LiLaAg2 in P4/mmm, #123, [110] axis strained uniaxially by -1.6% by DFT (PBEsol) => lattice constant a 5.178 Å, lattice constant c 3.324 Å, density 6.739 g/cm³, mean distance to the nearest neighbour 3.077 Å, shortest distance from La to its first shell of neighbours 3.077 Å, longest distance from La to its first shell of neighbours 3.709 Å
MnFe2PtGe2 in P3m1, #156 by r2SCAN+rVV10 => magnetic moment 1.33 μB per atom
AgSiF6 in P-1 by DFT (PBE) => density of states within about 0.2 eV of the Fermi level 0.667 states/eV per atom
Ga5As4Sb in R3m, #160, under uniaxial strain of +2.4% in the [0001] direction, other dimensions fixed by GFN1-xTB (tight binding) => energy relative to the unstrained cell 4.598 meV/atom, uniaxial stress, positive in tension 2.401 GPa
Sr2ZrTiO6 in I4/m, #87, +1.5% isotropic strain within the (110) plane by DFT (PBE) => volume 13.4 Å³ per atom
Pd2RuPtSi8 in Pmm2, #25 by PET-OMat-S (machine-learned potential) => formation energy -0.32 eV per atom
YScAlN3 in P3m1, #156, -2.4% isotropic strain within the (10-10) plane by PET-MAD-S 1.6 (machine-learned potential) => energy relative to the unstrained cell 16.68 meV/atom, mean in-plane stress, positive in tension -10.31 GPa
W2MoSi4Ge2 in C2, #5, -1.2% isotropic strain within the (001) plane by DFT (PBE) => volume 14.0 Å³ per atom
TiWCr2C2 in P4mm, -1.5% uniaxial strain along [110] by vdW-DF-cx => calculated band gap 0.00 eV
wurtzite SnC in P63mc by DFT (PBE) => calculated smallest direct gap 0.798 eV
InGaSe2 in R3m, #160, -0.8% isotropic strain within the (0001) plane by PBE+D3(BJ) => calculated band gap 0.49 eV
Ba3SrO4 in Pm-3m, #221 by DFT (PBE) => density 5.649 g/cm³, mean distance to the nearest neighbour 2.746 Å, lattice constant a 5.492 Å, mean distance from the Ba site to its 6 nearest neighbours 2.746 Å
carbon in Fd-3m, #227 by DFT (PBE) => bulk modulus 434 GPa; vs measured: bulk modulus 442 GPa (diamond, ultrasonic measurement)
Co3PtSi4 in R3, #146 by GFN1-xTB (tight binding) => bulk modulus 146 GPa
WSSe in R3m, +1.5% biaxial strain in the (0001) plane by GFN1-xTB (tight binding) => lowest optical phonon at the zone centre (negative if imaginary) 210.8 cm⁻¹
TiMoCo4 in P-6m2, #187 by DFT-LDA => magnetic moment 0.26 μB per atom
GeSi3 in P3m1, #156, +2% isotropic strain within the (10-10) plane by PET-OMat-S (machine-learned potential) => energy relative to the unstrained cell 9.073 meV/atom, mean in-plane stress, positive in tension 3.399 GPa
ZrCo2 in Fd-3m, #227 by DFT-LDA => lattice constant a 6.741 Å, density 9.069 g/cm³, mean distance to the nearest neighbour 2.520 Å; vs measured: a = 6.929 Å (C15), density 8.46 g/cm³
Sn3GeSSe7, atomically thin sheet, in-plane strain: -1%, biaxial by DFT (PBE) => hole mass (harmonic mean over directions) 0.361 m_e, energy relative to the unstrained cell 2.158 meV/atom, mean in-plane stress, positive in tension -0.831 N/m
2H-copper(I) aluminate in P63/mmc, #194 by GW (G0W0@PBE) => calculated band gap 2.99 eV
TiW in Cmmm by PET-MAD-S 1.6 (machine-learned potential) => lowest optical phonon at the zone centre (negative if imaginary) 141.6 cm⁻¹
Mo4Se7Te in Cm, #8, [001] axis strained uniaxially by +2% by r2SCAN+D3(BJ) => volume 21.4 Å³ per atom
SrPtSb in P-6m2, #187, +0.75% isotropic strain within the (0001) plane by PET-OMat-S (machine-learned potential) => energy relative to the unstrained cell 1.417 meV/atom, mean in-plane stress, positive in tension 1.129 GPa
In2Ga2AlP5 in R3m, #160 by GFN1-xTB (tight binding) => bulk modulus 70 GPa
LaB2C2 in P4/mbm, +1.5% uniaxial strain along [110] by RPBE => calculated band gap 0.00 eV
HfTi3Se6S2, atomically thin sheet, at the lattice parameters of HfSn3Se6S2 by DFT (PBEsol) => ionization energy 5.75 eV
BiScAl2O6 in P21/c, #14 by DFT (PBE) => calculated smallest direct gap 1.837 eV
Ta2CuAl in Pmmm, #47 by PET-MAD-S 1.6 (machine-learned potential) => lowest optical phonon at the zone centre (negative if imaginary) 61.27 cm⁻¹
LaAgLi in P-6m2, #187 by DFT (PBE) => density 5.640 g/cm³, mean distance to the nearest neighbour 2.950 Å, lattice constant a 4.769 Å, lattice constant c 3.793 Å, mean distance from the Li site to its 3 nearest neighbours 2.753 Å
CoPtSi2Ge2 in R-3m, #166 by PET-OMat-S (machine-learned potential) => bulk modulus 128 GPa
NaLiTa2O6 in R3, #146 by SevenNet-l3i5 (machine-learned potential) => bulk modulus 104 GPa
LiNbO3-type zinc tin trioxide by DFT (PBE) => volume 12.0 Å³ per atom